First-principles data

- hexaiodobenzene (C6I6), -2.25% biaxial (001) strain at constant perpendicular cell length: LDA average electron effective mass 0.67 m_0
- rhombohedral Ca2LaBiO6 [R-3]: TM (remark: doubtful) average electron effective mass 0.62 m_0
- tetragonal K2TlNbO4 [I-42m]: MS-PBEl (remark: doubtful) average electron effective mass 2.60 m_0
- monoclinic SrCd2H6 [C2/m]: PBEsol average electron effective mass 0.57 m_0
- rhombohedral ordered GaSe0.5S0.5 [R3m], biaxially strained by +2% in the (0001) plane: r2SCAN+D4 average electron effective mass 0.18 m_0
- monoclinic SnSe [P2_1/m], -2% uniaxial strain parallel to [100]: rVV10 (remark: doubtful) average electron effective mass 0.21 m_0
- monoclinic K3Rb3H4Br2 [C2]: vdW-DF2 average electron effective mass 0.66 m_0
- tetragonal Al3B2P5 [I-4m2]: TASK average electron effective mass 0.34 m_0
- orthorhombic Bi2O2S [Pnnm], +1.5% biaxial (100) strain at constant perpendicular cell length: PBEsol average electron effective mass 0.18 m_0
- monoclinic MgAgAlSe3 [Cm], -3% uniaxial strain parallel to [010]: PBEsol average electron effective mass 0.14 m_0
- monoclinic MgSn2Se3 [C2/m], C2/m-ordered: vdW-DF-cx average electron effective mass 0.22 m_0
- rhombohedral Al7PAs2Sb4 [R3m]: r2SCAN average electron effective mass 0.18 m_0
- rhombohedral InGaZnO4 [R3m], biaxially strained by -3% in the (11-20) plane: BLYP average electron effective mass 0.18 m_0; vs experimental value: unstrained InGaZnO4 (R-3m): electron mass = 0.2 m_e (Seebeck coefficient against carrier density)
- monoclinic SnH3BCl5NSi [P2_1/m]: LDA average electron effective mass 1.85 m_0
- C4H9N7 [P21/m], at 4 GPa: rVV10 average electron effective mass 2.80 m_0
- orthorhombic TiCl2 [Fmm2], biaxially strained by -0.5% in the (010) plane: rVV10 (remark: doubtful) average electron effective mass 1.14 m_0